Simulation summary

revPBE predicts that alpha-tin in Fd$\bar{3}$m has a V/N of 38.1 Å³/atom. As measured, it has a volume of 34.19 Å³/atom (diffraction).